## tetragonal calcium zirconium trioxide in I4/mcm
DFT-r2SCAN results
volume: 13.2 Å^3/atom
measured: CaZrO3 (Pm-3m): volume = 12.99 Å³/atom (diffraction)

## trigonal GeSi2C2Sn in P3m1, V(Si)⁰ center (next to 4 Ge), supercell of 36 atoms
DFT (LDA) results
density of states N(E) averaged over approximately EF ± 0.4 eV: 0.110 states/eV per atom

## orthorhombic FeCoPtNi in Pmmm, Ag(Co) center, substitution level 1/8
DFT-r2SCAN results
density of states N(E) averaged over approximately EF ± 0.4 eV: 0.491 states/eV per atom
spin polarisation of the electronic states near the Fermi level: -48.09 %
total spin magnetic moment of the cell: 46.26 Bohr magnetons
largest atomic spin magnetic moment: 3.198 Bohr magnetons

## copper, (111)-oriented film, thickness ≈ 8 Å, Pd substituted for the outermost Cu
DFT-PBE results
average distance from each atom to its closest neighbor: 2.562 Å
z_max − z_min of the atomic positions: 6.503 Å
dNN between a substituted site and the rest of the film: 2.661 Å